Calculated properties

compound, symmetry, system, theory, remark, result, expt.
ScInN2, -, "(110) film, about 9 Å thick ({100} on the underlying cubic axes), with Al for the outermost Sc", PBE, -, E_vac − E_CBM 4.05 eV, -
Fe3CoB2, Fmm2, "(110) surface, 3.5 Å film", LDA, -, electron work function 4.79 eV, -
KNaGe7, P3m1, "(11-20) facet, film thickness 6.3 Å", PBE, -, electron work function 2.60 eV, -
Ta2NbGe6, C222, "W substituting for Ta, 1 in 8", PBEsol, -, electronic density of states near the Fermi level (within about 0.4 eV) 0.345 states/eV per atom, -
AuNiSn, -, "(001) film, about 12 Å thick, with Sb for the outermost Sn", r2SCAN+rVV10, -, electron work function 4.78 eV, -
silica (SiO2), C2, "neutral V_O (site 5 of 5), 36-atom cell, O-rich growth conditions", SevenNet-l3i5 (machine-learned potential), -, E_form 5.95 eV, -
MgCd, Pmma, "(110) surface, 8.2 Å film", PBE, -, electronic density of states near the Fermi level (within about 0.2 eV) 0.380 states/eV per atom, -
ordered Zr0.5Ti0.5Si2, Amm2, "(010) facet, film thickness 5.4 Å", optB88-vdW, -, electronic density of states near the Fermi level (within about 0.2 eV) 0.804 states/eV per atom, -
HfTiN2, Pmmn, -, RPBE, -, electronic density of states near the Fermi level (within about 0.4 eV) 0.336 states/eV per atom, -
calcium chloride (CaCl2), R-3m, "freestanding sheet, 1L", rev-vdW-DF2, -, formation energy per atom -2.56 eV/atom, -
Hf2SeS3, P-3m1, -, r2SCAN+D3(BJ), -, cell volume per atom 23.1 Å³/atom, -
GeSc2Se2Te2, Imm2, -, PBEsol, -, a 5.595 Å; b-axis lattice constant 5.690 Å; unit-cell parameter c 11.12 Å; ρ 5.399 g/cm³; mean NN distance 2.694 Å; shortest interatomic distance d_min 2.606 Å, -
wurtzite magnesium oxide, -, "neutral V_Mg, supercell of 36 atoms", PBEsol, -, calculated maximum gap around the Fermi energy 3.071 eV; calculated ε(lowest unoccupied) − ε(highest occupied) 0.000 eV, "undoped MgO (Fm-3m): band gap = 7.7 eV (direct, optical)"
HgPSe3, C2/c, "freestanding sheet, 2-layer slab", r2SCAN+rVV10, -, E_vac − E_VBM 6.04 eV, -
CoSb3, Im-3, "neutral Sb vacancy, 32-atom cell", SCAN, doubtful, net magnetic moment of the simulation cell (spin only) 1.029 μ_B, -
zinc-blende CdTe, F-43m, -, PBEsol, -, bulk modulus B 41 GPa, "bulk modulus = 42 GPa (zincblende, powder, high-pressure XRD)"
YSe, I4/mmm, "neutral Y interstitial, under -2% of biaxial strain in the (001) plane, 32-atom cell, Y-rich", PBEsol, -, E_form 6.43 eV, -
Mo2SeSTe2, -, freestanding sheet, LDA, doubtful, E_vac − E_CBM 4.68 eV, -
gamma-indium monoselenide, R3m, "Zn_In (site 2 of 2), substitution level 1/14", PBE+D3(BJ), -, a 4.040 Å; unit-cell parameter c 24.43 Å; average bond length at the dopant site (4 nearest neighbors) 2.525 Å; lattice volume change on a per-atom basis -1.810 %, -
IrCoAl2, Fm-3m, "(110) surface, 12.4 Å film", MACE-MPA-0 (machine-learned potential), -, surface energy σ 1.95 J/m², -
Tl4GeSnF12, P-3m1, "neutral Tl_i, 36 atoms per supercell, pure elements as reference", LDA, -, E_form 2.19 eV, -
Cu2Al5, P-1, -, LDA, -, a 2.733 Å; b-axis lattice constant 6.013 Å; unit-cell parameter c 6.505 Å; ρ 4.337 g/cm³; mean NN distance 2.538 Å; shortest interatomic distance d_min 2.522 Å, -
KNa2Cl3, Immm, -, PBE+D3, -, electron effective mass 0.42 mₑ, -
GeBi2SeTe3, R3m, -, PET-OMat-S (machine-learned potential), doubtful: it includes the strain energy of another functional's geometry, formation energy per atom 0.02 eV/atom, -
zinc-blende Si0.5Ge0.5, -, "C_Ge, with 6.25% carbon", PBEsol, -, calculated maximum gap around the Fermi energy 0.337 eV; calculated ε(lowest unoccupied) − ε(highest occupied) 0.337 eV, "Si0.5Ge0.5 (alloy, amorphous): optical gap = 1.43 eV (film, hydrogenated a-Si,Ge:H, about 50 at.% Ge, magnetron sputtered, Tauc plot)"
Ga3PAsSb, P3m1, -, PET-OMAD-S (machine-learned potential), -, formation energy per atom -0.23 eV/atom, -
orthorhombic magnesium metasilicate perovskite, -, "neutral V_O (next to 2 Si), 40 atoms per supercell, pure elements as reference", LDA, doubtful, E_form 7.11 eV, -
Nb6CN2, P-31m, -, PBEsol, doubtful: it includes the strain energy of another functional's geometry, formation energy per atom -1.01 eV/atom, -
Sc2InAl2N5, R3m, -, AM05, -, calculated maximum gap around the Fermi energy 1.146 eV; calculated ε(lowest unoccupied) − ε(highest occupied) 1.146 eV, -
Zr2CN, P4/mmm, "Hf substituting for Zr (next to 6 C), 16.7% Hf", PBE, -, a 3.281 Å; unit-cell parameter c 13.96 Å; average bond length at the dopant site (6 nearest neighbors) 2.333 Å; lattice volume change on a per-atom basis -0.634 %, -
In3PAsSb, Imm2, "(100) surface, 8.6 Å film", LDA, -, surface energy σ 0.61 J/m², -
CsHgSbS3, Cmc2_1, -, LDA, -, cell volume per atom 27.4 Å³/atom, -